DFT results

GW (G₀W₀@PBE) predicts that Ti2Si3C5 in #156 has a calculated direct gap E_g,dir of 1.595 eV.
PET-OMAD-S (machine-learned potential) predicts that Mo2Nb in #139 has a formation energy from the elements of -0.1 eV per atom.
PBEsol gives RuZrP in #62 (+0.5% uniaxial strain parallel to [001]) a near-Fermi-level density of states (DOS, window half-width ≈ 0.4 eV) of 0.555 states/eV per atom, a strain energy of 0.371 meV atom⁻¹ and a uniaxial stress (tension positive) of 1.445 GPa.
PBE predicts that Al2Ga3PAs4 in #160 (remark: without LO-TO splitting) has an ω_max(Γ) of 368 cm⁻¹.
rVV10 gives MoSTe in P3m1 (-1% biaxial strain in the (0001) plane) a strain perpendicular to the (0001) plane of 0.605 %.
EAM (force field) gives body-centered cubic Ta a V/N of 18 A^3/atom. As measured, Ta (Im-3m) has a volume of 18.06 Å³/atom (diffraction).
LDA predicts that SnSiO4 in Cmmm has a V/N of 10 A^3/atom.
PBE gives SnSi2 in #12 a length of lattice vector a of 13.63 angstrom, a unit cell dimension b of 4.137 angstrom, a lattice parameter c of 5.874 angstrom, a ρ_calc of 3.873 g cm⁻³, a ⟨d_NN⟩ of 2.443 angstrom and a cell angle beta (conventional cell) of 115.1 °.
PBEsol gives C14 Mn2Ti (+1% biaxial strain parallel to (0001)) a near-Fermi-level density of states (DOS, window half-width ≈ 0.4 eV) of 1.349 states/eV per atom.
SevenNet-l3i5 (machine-learned potential) gives In2Sn3O6 in #139 (remark: doubtful: it relaxed to a cell whose proportions differ from the given one's by over 8%) a V/N of 16 A^3/atom.
LDA gives a free-standing 2D crystal of HfSSe (biaxial in-plane strain ε = -1%) an ionization potential (IP) of 5.7 eV.
PBEsol gives Ga3PdSr in #63 (+3% uniaxial strain parallel to [100]) a V/N of 20 A^3/atom.
PBE gives HfMgSi2O7 in #5 a length of lattice vector a of 6.564 angstrom, a unit cell dimension b of 8.493 angstrom, a lattice parameter c of 4.759 angstrom, a ρ_calc of 4.780 g cm⁻³, a ⟨d_NN⟩ of 1.717 angstrom and a cell angle beta (conventional cell) of 103.7 °.
r2SCAN predicts that In6AsSb5 in #156 (+2% biaxial strain parallel to (0001)) (remark: doubtful: the gap is so narrow that the bands may be crossed or inverted) has a calculated E_g of 0.1 eV.
WC predicts that Ta2Ni in #225 (+1.6% uniaxial strain parallel to [001]) has a near-Fermi-level density of states (DOS, window half-width ≈ 0.2 eV) of 1.222 states/eV per atom.
PBE predicts that CoSe in #63 (+2% biaxial strain parallel to (001)) has a magnetic moment per atom of 0.0 μ_B/atom.
HSE06 gives Ga3In2N5 in #5 a calculated E_g of 1.6 eV. Measurements on Ga3In2N5 (alloy, P63mc) find a band gap of 2.05 eV (film, optical transmission).
r2SCAN gives Mo3Ti3C2O4 in #164 a calculated E_g of 0.0 eV.
PBEsol predicts that InAlPAs in Pmm2 (+1.5% biaxial strain in the (001) plane) has a length of lattice vector a of 4.129 angstrom, a unit cell dimension b of 4.155 angstrom, a lattice parameter c of 5.673 angstrom, a ρ_calc of 4.226 g cm⁻³, a ⟨d_NN⟩ of 2.463 angstrom and a shortest As nearest-neighbour distance of 2.472 angstrom.
PW91 predicts that a free-standing 2D crystal of CrSBr has an EA of 5.4 eV.
PET-OMat-S (machine-learned potential) predicts that ZnHg3SSe3 in #160 (constrained to the Cd3ZnSSe3 lattice) has a stiffness matrix element C44 of 14.19 GPa, a Poisson's ratio (Voigt–Reuss–Hill average) of 0.353, an isotropic aggregate V_P of 3.219 km/s, an aggregate shear-wave velocity V_S of 1.534 km/s and a Debye temperature Θ_D from the average sound velocity of 170.7 K.
BLYP predicts that InAl5N6 in #123 has an average electron effective mass of 0.47 m₀.
GW (G₀W₀@PBE) predicts that NbNaS2 in #194 has a calculated direct gap E_g,dir of 1.787 eV.
PET-OMat-S (machine-learned potential) gives Ag3In5Sn3Sb in Amm2 (remark: doubtful: it relaxed to a cell whose proportions differ from the given one's by over 8%) a Voigt–Reuss–Hill shear modulus of 8.12 GPa and a VRH-averaged elastic modulus E of 22.68 GPa.